First-principles data

Crystal & Symmetry & Case & Method & Remark & Calculated electronic band gap [eV] & experimental value \\
\hline
monoclinic Hf₂ZrTiO₈ & P2, no. 3 & under uniaxial strain of +0.8% in the [001] direction & DFT-HSE06 & - & 4.5 & - \\
trigonal In₂GaAlN₄ & P3m1, no. 156 & ordering with P3m1 symmetry, 40% of pairs unlike & DFT (LDA) & - & 0.6 & - \\
hexagonal La₃AgSiS₇ & P6₃, no. 173 & -1% biaxial strain parallel to (0001) & DFT-HSE06 & - & 3.0 & - \\
tetragonal RuIrCuAl & P4mm, no. 99 & - & DFT (LDA) & - & 0.0 & - \\
monoclinic GeSi₂N₄ & Pm, no. 6 & -0.75% biaxial strain parallel to (100) & GFN1-xTB (tight binding) & - & 4.0 & - \\
tetragonal WO₂Se & P4/mmm, no. 123 & - & SCAN & - & 0.0 & - \\
LiSbZr2O6 & P4/mmm & - & mBJ & - & 2.6 & - \\
orthorhombic SeO₂ & Pmc2₁, no. 26 & +1% biaxial strain parallel to (001) & HSE06@PBE & doubtful: the step to a band edge, which was taken from another method's bands, may not hold here & 4.9 & - \\
orthorhombic Ga₂AlAs₃ & Imm2, no. 44 & - & PBEsol+D3(BJ) & - & 0.6 & - \\
rhombohedral Mg₅Zn₃O₈ & R3m, no. 160 & - & DFT-HSE06 & - & 4.2 & - \\
Mo2ReS3Se3 & - & sheet & DFT-PBEsol & - & 0.0 & - \\
GaAl2As3 & P3m1 & +1.5% biaxial strain in the (0001) plane, other dimensions held & HSE06@PBE & - & 1.6 & - \\
monoclinic MnZnTe₂ & Cm, no. 8 & +1.5% biaxial strain parallel to (010) & DFT-HSE06 & - & 2.0 & unstrained MnZnTe2 (alloy, F-43m): optical gap 2.0 eV (UV-vis-NIR absorption edge) \\
trigonal FeCoPt & P3m1, no. 156 & - & DFT-r2SCAN & - & 0.0 & - \\
wurtzite MgO & P6₃mc, no. 186 & at the lattice parameters of ZnO & HSEsol & - & 5.2 & unstrained MgO (phase not stated): band gap 7.8 eV (bulk value, approximate) \\
rhombohedral Zn₄S₃Se & R-3m, no. 166 & 1.5 GPa & DFT-PBE & - & 0.0 & - \\
tetragonal PbZrO₃ & P4mm, no. 99 & - & DFT-r2SCAN & - & 2.6 & - \\
geikielite (MgTiO₃) & R-3, no. 148 & - & HSE03 & - & 4.9 & band gap 3.7 eV (geikielite) \\
monoclinic BiSbSe₂Te & C2/m, no. 12 & - & revPBE+D3(BJ) & - & 0.3 & BiSbSe2Te (alloy, R-3m): band gap 0.16 eV (300 K, onset of infrared transmittance) \\
orthorhombic ScTaGa₂ & Pmn2₁, no. 31 & at the lattice parameters of ScTaSn₂ & DFT-PBE & - & 0.0 & - \\
rhombohedral Ga₇Te₁₀ & R32, no. 155 & 8 GPa & HSE06@PBE & - & 1.3 & - \\
rhombohedral TiVCN & R3m, no. 160 & at the lattice parameters of TiNbCN & DFT (LDA) & - & 0.0 & - \\
HgCd2STe2 & P3m1 & - & DFT-HSE06 & - & 0.4 & - \\
hexagonal KSr₂AsF₂ & P-6m2, no. 187 & 2 GPa & DFT-HSE06 & - & 0.0 & - \\
orthorhombic FeCoNi₂B₂ & Fmm2, no. 42 & under uniaxial strain of +1.2% in the [010] direction & DFT-PBEsol & - & 0.0 & - \\
half-Heusler YPtBi & - & under uniaxial strain of -0.8% in the [001] direction & DFT (LDA) & - & 0.0 & - \\
monoclinic YNbO₄ & P2₁, no. 4 & - & DFT-r2SCAN & - & 3.0 & YNbO4 (C2/c): band gap 4.1 eV \\
trigonal In₃GaSe₄ & P3m1, no. 156 & under uniaxial strain of -0.5% in the [0001] direction & PBE+D3(BJ) & - & 0.3 & - \\
alpha-LiAlO₂ & R-3m, no. 166 & +2% biaxial strain parallel to (0001) & HSE06@PBE & - & 7.4 & - \\
trigonal MgCdZn₂O₄ & P3m1, no. 156 & - & DFT-PBE & - & 0.6 & - \\
LaBiAl2O6 & P42/mcm & at 12 GPa & HSEsol & doubtful: the step to a band edge, which was taken from another method's bands, may not hold here & 4.3 & - \\
trigonal Ti₃Ta₃Al₂C₄ & P-3m1, no. 164 & -0.8% biaxial strain parallel to (11-20) & DFT-PBE & - & 0.0 & - \\